Computed values

Q: What does r2SCAN give for Cs2Sb2TeSe3 (space group P1)?
A: The calculated band gap is 1.64 eV.

Task: estimate the B3PW91 result for GaIn3Ge4O14 (space group R-3m, no. 166).
Answer: calculated band gap 3.26 eV

Q: What does HSE06 give for AlIr6Zr (space group P4/mmm, no. 123) (+2% [001] uniaxial strain, lateral dimensions fixed)?
A: The calculated band gap is 0.00 eV.

Q: What does rev-vdW-DF2 give for SnMoSe4 (space group Imm2, no. 44)?
A: The calculated band gap is 0.00 eV.

Q: What does HSE06 give for Bi2SeO6 (space group Cmce, no. 64) (cell parameters taken from Bi2TeO6)?
A: The calculated band gap is 1.77 eV.

Q: What does mTASK give for Hf2Zr2S7Se (space group P3m1)?
A: The calculated band gap is 1.30 eV.

Task: estimate the r2SCAN result for MnCoY2CSi2 (space group Cm, no. 8) (-2% axial strain in the [001] direction).
Answer: calculated band gap 0.00 eV

Q: What does OFR2 give for Ag6CdGa (space group P4/mmm)?
A: The calculated band gap is 0.00 eV.

Task: estimate the HSE06 result for SnY4PTe2 (space group Imma, no. 74).
Answer: calculated band gap 0.00 eV

Q: What does HSE06 give for gallium (Ga) (space group R-3m, no. 166)?
A: The calculated band gap is 0.00 eV.
In the lab, Ga (Cmce) shows a band gap of 0 eV (a metal, no gap).

Task: estimate the r2SCAN result for Al5In2As4P3 (space group R3m, no. 160).
Answer: calculated band gap 1.11 eV

Q: What does TPSS give for ScPb2PO6 (space group P4/mmm)?
A: The calculated band gap is 0.86 eV.

Q: What does PBEsol give for Mo2RuNiSi2 (space group P-4m2)?
A: The calculated band gap is 0.00 eV.

Task: estimate the HSE06 result for ZnIrFeTi (space group F-43m, no. 216) (tetrahedral spin order).
Answer: calculated band gap 0.00 eV

Task: estimate the rVV10 result for C5H3IN2O2 (space group P1, no. 1) (external pressure of 4 GPa).
Answer: calculated band gap 0.97 eV

Q: What does evGW0@r2SCAN give for Ga2TeS (space group R3m) (-3% uniaxial strain along [1-100], other dimensions held)?
A: The calculated band gap is 1.66 eV.

Task: estimate the HSE06 result for MgCdCoAs2O8 (space group P1) (-0.8% biaxial strain in the (001) plane).
Answer: calculated band gap 3.17 eV

Task: estimate the DD-RSH-CAM result for InNiTlF6 (space group P312, no. 149).
Answer: calculated band gap 7.11 eV

Q: What does SCAN+rVV10 give for Sc4SnSb2Se (space group I-42m)?
A: The calculated band gap is 0.77 eV.

Q: What does HSE06 give for CuZn3S4 (space group P-43m, no. 215) (+1% axial strain in the [111] direction)?
A: The calculated band gap is 0.00 eV.

Task: estimate the vdW-DF-cx result for KCrF2Cl2 (space group P4/mmm) (on the lattice of KTiF2Cl2) (remark: doubtful: the gap is so narrow that the bands may be crossed or inverted).
Answer: calculated band gap 0.08 eV

Task: estimate the HSE12s result for GaAu2PtSc4 (space group R-3m, no. 166).
Answer: calculated band gap 0.00 eV

Task: estimate the r2SCAN+rVV10 result for lithium trisilicate (Li2Si3O7) (space group Pbcm, no. 57) (-0.8% axial strain in the [100] direction).
Answer: calculated band gap 5.94 eV

Task: estimate the r2SCAN+SOC result for Zr4N5 (space group C2/m, no. 12).
Answer: calculated band gap 0.00 eV

Task: estimate the vdW-DF2 result for AlB2-type chromium diboride ((0001)-plane biaxial strain: +2%, cell clamped out of plane).
Answer: calculated band gap 0.00 eV
Experiment gives unstrained CrB2 (P6/mmm) a band gap of 0 eV (a metal, no gap).

Q: What does evGW@r2SCAN give for CaCoS2O8 (space group C2/m) (+1% uniaxial strain along [100])?
A: The calculated band gap is 7.98 eV.

Q: What does HSE06 give for Ta5Cu (space group P4/mmm)?
A: The calculated band gap is 0.00 eV.

Task: estimate the HSE06 result for In6WO12 (space group R-3) (+0.8% biaxial strain in the (10-10) plane).
Answer: calculated band gap 3.60 eV

Task: estimate the LDA result for Ge2H12B2N2 (space group P2_1/c, no. 14).
Answer: calculated band gap 3.87 eV

Task: estimate the LDA result for Ru5Nb4Ta (space group P2/m, no. 10).
Answer: calculated band gap 0.00 eV

Q: What does HSE06 give for Sn2Ge3Se2Te3 (space group Imm2) (-1.5% uniaxial strain along [001])?
A: The calculated band gap is 0.20 eV.

Task: estimate the r2SCAN result for Sn6SiC (space group P3m1).
Answer: calculated band gap 0.00 eV